GGA-PBE predicts that LaSbO4 (Cmc21) has an electron effective mass of 0.51 m_e.

r2SCAN+rVV10 gives a two-dimensional (2D) nanosheet of MoO<sub>6</sub>W (Pmc2<sub>1</sub>) (number of layers: 1) an electron effective mass of 0.50 m_e.

r²SCAN gives Al4SbAs3 (P-43m) an electron effective mass of 0.20 m_e.

GGA-PBEsol predicts that CdAlGaSe4 (I-4) has an electron effective mass of 0.15 m_e.

PBE+D3(BJ) gives a two-dimensional (2D) nanosheet of Mo<sub>2</sub>S<sub>6</sub>W (Cm) (2-layer stack) an electron effective mass of 0.44 m_e.

LDA predicts that CaMgSi<sub>2</sub>O<sub>6</sub> (calcium magnesium metasilicate) (R-3) has an electron effective mass of 0.57 m_e.

r2SCAN+D3(BJ) gives a two-dimensional (2D) nanosheet of In<sub>2</sub>SeTe (P6<sub>3</sub>mc) (number of layers: 1) an electron effective mass of 0.19 m_e.

GFN1-xTB (tight binding) gives Ag4I3Br (Pm-3m) an electron effective mass of 0.41 m_e.

GGA-PBEsol gives CdIn<sub>4</sub>S<sub>8</sub>Zn (F-43m) an electron effective mass of 0.12 m_e.

r²SCAN gives Bi<sub>4</sub>I<sub>4</sub>S<sub>3</sub>Se (Pm) an electron effective mass of 0.39 m_e.

optB88-vdW gives S<sub>4</sub>Se<sub>2</sub>W<sub>3</sub> (Cm) (remark: doubtful) an electron effective mass of 0.60 m_e.

Experimentally, ZnSe (F-43m) has an electron mass of 0.13 m_e. WC predicts that zinc-blende ZnSe (F-43m) has an electron effective mass of 0.09 m_e.

PBE+D3(BJ) predicts that a two-dimensional (2D) nanosheet of In<sub>2</sub>SSe (R3m) (4-layer stack) has an electron effective mass of 0.17 m_e.

GGA-PBEsol predicts that rock-salt lithium chloride has an electron effective mass of 0.46 m_e.

rev-vdW-DF2 predicts that a two-dimensional (2D) nanosheet of In<sub>6</sub>SSe<sub>5</sub> (Cm) (number of layers: 1) has an electron effective mass of 0.19 m_e.

GGA-PBE predicts that Al<sub>4</sub>AsP<sub>3</sub> (P-43m) has an electron effective mass of 0.30 m_e.